First-principles data

According to PBEsol, TiMn2Ga (Fm-3m) (biaxially strained by -1.2% in the (001) plane) has a volume of 12.4 Å³/atom.

At the HSE12s level, Sr2AlO4 (I4/mmm) shows a volume of 12.7 Å³/atom.

According to LDA, YIr4In (F-43m) (with the lattice vectors of YNi4In) has a density of states within about 0.2 eV of the Fermi level of 0.697 states/eV per atom.

At the PBEsol level, InAsS4 (I-4) shows a lowest optical phonon at the zone centre (negative if imaginary) of 70.04 cm⁻¹, a mean electronic relative permittivity of 6.303, a mean lattice thermal conductivity at 300 K of 1.548 W/(m K), a lattice thermal conductivity across the c axis at 300 K of 1.362 W/(m K), a lattice thermal conductivity along the c axis at 300 K of 1.920 W/(m K) and a mean lattice thermal conductivity at 300 K with a single isotope of each element of 1.552 W/(m K).

According to HSE06, CsHF2 (R-3m) has a calculated band gap of 8.08 eV.

At the LMBJ level, SrCd2O3 (Immm) shows a hole mass (harmonic mean over directions) of 1.329 m_e.

At the HSE06 level, Hf3TiCN3 (Pm-3m) shows a formation energy of -1.61 eV/atom.

At the r2SCAN level, Na2PtBr6 (R-3) shows a calculated band gap of 1.91 eV.

According to r2SCAN, Y3RuAl3Si2 (P-62m) (remark: doubtful) has a resistivity from phonons at 300 K (in the basal plane) of 74.13 μΩ cm, a resistivity from phonons at 300 K (along c) of 37.45 μΩ cm, an electron-phonon coupling constant λ of 0.210 and an electrons' mean free path at 300 K of 7.420 nm.

According to HISS, Ta2Si (P-3m1) (-3% biaxial strain in (10-10), no Poisson relaxation) has a calculated band gap of 0.00 eV. When unstrained Ta2Si (I4/mcm) is measured, the band gap is 0 eV (metallic, no gap).

At the vdW-DF3-opt1 level, KHgBiF6 (P-6) shows a formation energy of -2.32 eV/atom.

At the LDA level, Tl2HSI (P4mm) shows a calculated smallest direct gap of 0.926 eV.

At the PET-OMat-S (machine-learned potential) level, LuYRu2Si2 (P4mm) shows a shear modulus (Hill average) of 54.81 GPa, a Young's modulus (Hill average) of 139.3 GPa, an elastic constant C11 of 201.8 GPa, an elastic constant C12 of 76.62 GPa, an elastic constant C13 of 62.93 GPa and an elastic constant C33 of 130.0 GPa.

At the r2SCAN level, Mg3CdAs8 (C222) shows an electron effective mass of 0.16 m_e.

At the optB86b-vdW level, WCoAl5 (P4/mmm) shows a density of states within about 0.2 eV of the Fermi level of 0.622 states/eV per atom.

At the rev-vdW-DF2 level, PbH2CdO2Cl2 (P3m1) shows a formation energy of -1.19 eV/atom.

According to r2SCAN+D3(BJ), SnClBr3 (Cc) (with the lattice vectors of PtClBr3) has a mean distance to the nearest neighbour of 2.486 Å and a mean distance from the Sn site to its 6 nearest neighbours of 2.598 Å.

According to r2SCAN+SOC, cubic Zr2C (Fd-3m) has a formation energy of -0.79 eV/atom.

According to SevenNet-l3i5 (machine-learned potential), Ag3CuAl6 (P-3m1) (remark: without LO-TO splitting) has a highest zone-center phonon of 283 cm-1.

At the r2SCAN level, zincblende GaAs shows a volume of 22.7 Å³/atom. In the lab, it shows a volume of 22.59 Å³/atom (diffraction).

According to HSE06, VPd2 (Immm) (-2.4% [001] uniaxial strain, lateral dimensions fixed) (remark: without LO-TO splitting) has a highest zone-center phonon of 242 cm-1.

At the DD-RSH-CAM level, Ba3SrO4 (Cmmm) shows a calculated smallest direct gap of 4.586 eV.

At the Tersoff (force field) level, ZnO (P63mc) (-0.5% biaxial strain in the (11-20) plane) shows a volume of 11.8 Å³/atom.

According to LDA, TiCrRu5Ir (Amm2) (remark: doubtful: it includes the strain energy of another functional's geometry) has an energy of mixing from TiCrIr6 and TiCrRu6 in the P4/mmm structure of -17.07 meV/atom.

At the PET-OMat-S (machine-learned potential) level, V2Ru (P-3m1) shows an elastic constant C44 of 120.4 GPa, a Poisson's ratio (Hill average) of 0.308, a longitudinal speed of sound in a polycrystal of 6.548 km/s, a transverse speed of sound in a polycrystal of 3.449 km/s and an elastic Debye temperature of 483.1 K.

According to r2SCAN+rVV10, YCuNiGe2 (I-4m2) has a density of states within about 0.2 eV of the Fermi level of 0.372 states/eV per atom.

At the PBEsol level, SrCuO6I (P312) (uniaxial [1-100] strain of -0.75%) (remark: without LO-TO splitting) shows a highest zone-center phonon of 681 cm-1.

At the PBEsol level, K2LaYTe4 (P2/m) shows a volume of 36.0 Å³/atom.

According to PBEsol, Ba2AgO2I (R-3m) has a shear modulus (Hill average) of 14.00 GPa, a Young's modulus (Hill average) of 37.95 GPa, an elastic constant C11 of 66.28 GPa, an elastic constant C12 of 36.26 GPa and an elastic constant C13 of 29.79 GPa.

At the WC level, Au2ZnSnS3Se (P1) (remark: doubtful: it includes the strain energy of another functional's geometry) shows a formation energy of -0.25 eV/atom.

According to rigid-ion Morse (force field), MgZn2O3 (P3m1) (biaxially strained by +4.5% in the (0001) plane) has a volume of 12.4 Å³/atom.

At the r2SCAN level, Mg3GeO (Pm-3m) (remark: without LO-TO splitting) shows a highest zone-center phonon of 432 cm-1.